Formula, Symmetry, Case, Theory, Remark, Result, lab value
Zr2LaNaO6, "Imm2, no. 44", -, LDA, -, calculated smallest direct gap 3.806 eV, -
Sn2ZnCdO6, "R3, no. 146", -, MACE-MPA-0 (machine-learned potential), -, volume 13 Å³ per atom, -
BaPb3V4O12, R-3, -, PBE+U, -, magnetic moment 0.1 μB per atom, -
Bi2Te2Se, -, "two-dimensional crystal, +3% in-plane biaxial strain", LDA, -, hole mass (harmonic mean over directions) 0.577 m_e, -
Ti2SnSrO6, "P4/mmm, no. 123", -, PBE+U, -, calculated smallest direct gap 2.178 eV, -
MoZrTi2S8, "C2/m, no. 12", -, PBEsol, -, volume 19 Å³ per atom, -
HfCe3O8, "C2/m, no. 12", -, r²SCAN, doubtful, electron effective mass 6.11 electron masses, -
GeSb2Se2Te2, Imm2, -, PBE, -, lattice constant a 5.921 Å; lattice constant b 5.981 Å; lattice constant c 12.04 Å; density 5.679 g/cm³; mean distance to the nearest neighbour 2.732 Å, -
WHfC2, "P4/mmm, no. 123", in the HfNbC2 lattice, PBE, -, density of states within about 0.2 eV of the Fermi level 0.381 states/eV per atom; mean Fermi velocity 7.262 10⁵ m/s; shear modulus (Hill average) 174.8 GPa; Young's modulus (Hill average) 423.4 GPa; elastic constant C11 454.7 GPa; elastic constant C12 178.9 GPa, -
NbSi7C8, P3m1, -, r²SCAN, -, density of states within about 0.4 eV of the Fermi level 0.116 states/eV per atom, -
cubic perovskite CdRbF3, -, in the KCdF3 lattice, PBEsol, -, mean distance to the nearest neighbour 2.381 Å; mean distance from the Rb site to its 12 nearest neighbours 3.109 Å, -
Ge2As2O5, "P-3m1, no. 164", -, r²SCAN, -, calculated band gap 0.0 eV, -
TaRuBa2O6, "Fm-3m, no. 225", -, PBEsol, -, volume 13 Å³ per atom, -
AlGaSb2, "P3m1, no. 156", +1% strain applied along the [1-100] axis, PET-OMat-S+D3(BJ) (machine-learned potential), -, volume 29 Å³ per atom, -
SnBiGaSe4, -, sheet, HSE03, -, calculated smallest direct gap 0.936 eV, -
HfSe2, -, two-dimensional crystal, r²SCAN, -, formation energy -1.5 eV per atom, -
CuSi2, I4/mcm, -, PBE, -, density of states within about 0.2 eV of the Fermi level 0.403 states/eV per atom, -
GaScO3, "C2/m, no. 12", -, SevenNet-0 (machine-learned potential), -, volume 12 Å³ per atom, -
NdGeSi, "Imma, no. 74", -3% (001) biaxial strain, PBE, -, magnetic moment 1.2 μB per atom, -
rock-salt SnS, -, -, SevenNet-l3i5 (machine-learned potential), -, shear modulus (Hill average) 21.99 GPa; Young's modulus (Hill average) 58.58 GPa; elastic constant C11 123.3 GPa; elastic constant C12 25.54 GPa; elastic constant C44 12.02 GPa; Poisson's ratio (Hill average) 0.332, "SnS (Pnma): shear modulus 23.11 GPa (polycrystal, 97% dense, ultrasonic speeds), Young's modulus 39.6 GPa (ultrasonic pulse echo), Poisson's ratio 0.37 (ultrasonic pulse echo)"
VZrSe4, "Pc, no. 7", -, SCAN, -, density of states within about 0.4 eV of the Fermi level 0.256 states/eV per atom; spin polarisation near the Fermi level 66.64 %; largest spin moment on one atom 1.626 μB, -
SnMg3Ge2Si2N8, "P1, no. 1", -, PBE, doubtful, electron effective mass 0.86 electron masses, -
CaKF3, "Pm-3m, no. 221", -, RPBE, -, electron effective mass 0.59 electron masses, -
AlIn2Cu3O6, "C2/m, no. 12", -, AM05, -, shear modulus (Hill average) 41.69 GPa; Young's modulus (Hill average) 113.7 GPa; Poisson's ratio (Hill average) 0.364; longitudinal speed of sound in a polycrystal 5.712 km/s; transverse speed of sound in a polycrystal 2.643 km/s, -